DFT results

Task: estimate the r²SCAN result for NiAgCu2 (space group P2/m, #10).
Answer: average volume per atom 13 Å3/atom

Task: estimate the PET-OMAD-S (machine-learned potential) result for Pb4Mg2Se5Te (space group P-3m1, #164) (biaxial ε∥ = +1.2%, (11-20) plane).
Answer: average volume per atom 27 Å3/atom

Task: estimate the GGA-PBEsol result for HfSi3O8 (space group P2/m, #10).
Answer: average volume per atom 9 Å3/atom

Task: estimate the PET-MAD-S 1.6 (machine-learned potential) result for Zn6STeSe4 (space group C2/m, #12).
Answer: average volume per atom 19 Å3/atom

Task: estimate the HSE06 result for Ir4Sb4SeS3 (space group R3).
Answer: average volume per atom 19 Å3/atom

Q: What does HSE06 give for Cu2Cr3SbS8 (space group R-3m, #166)?
A: The average volume per atom is 18 Å3/atom.

Q: What does HSE06 give for Ag2CdGeTe3S (space group Cm, #8) (Cm configuration, 67% heteroatomic pairs)?
A: The average volume per atom is 30 Å3/atom.

Task: estimate the GGA-PBEsol result for Ba2PtCuSb2 (space group P-6m2, #187) (biaxial ε∥ = +3%, (0001) plane).
Answer: average volume per atom 30 Å3/atom

Task: estimate the r²SCAN result for Mn2Fe4PtNi5 (space group Pmm2, #25) (remark: doubtful: it relaxed to a cell whose proportions differ from the given one's by over 8%).
Answer: average volume per atom 12 Å3/atom

Q: What does PET-OMat-S (machine-learned potential) give for zinc-blende Si0.5Ge0.5?
A: The average volume per atom is 22 Å3/atom.

Task: estimate the BLYP result for SrNb2Se6 (space group P-31m, #162).
Answer: average volume per atom 31 Å3/atom

Task: estimate the HSE06+D3 result for C4H6I2N2Zn (space group Cmcm, #63) (P = 4 GPa).
Answer: average volume per atom 14 Å3/atom
In experiments on C4H6I2N2Zn (Cmcm) at ambient pressure, the volume is 17.37 Å³/atom (220 K, diffraction).